Simulation summary

When orthorhombic SrLaCu4Si4 (Cmmm, no. 65) is calculated with PBEsol, the average nearest-neighbor distance around La (CN = 16) is 3.183 Å. When trigonal GaAlAsSb (P3m1, no. 156) is calculated with PBEsol (remark: doubtful: the gap is so narrow that the bands may be inverted), the electron band mass is 0.11 m_e. We ran r2SCAN on Pb2O3 (P21/c) (+1% uniaxial strain along [100]) and found that its average volume per atom is 15.7 Å³ per atom. In experiments on unstrained Pb2O3 (P21/c), the volume is 15.28 Å³/atom (diffraction). When TiZrTaSe6 (P3m1) is calculated with SCAN, the N(E) within ~0.2 eV of EF is 0.363 states/eV per atom.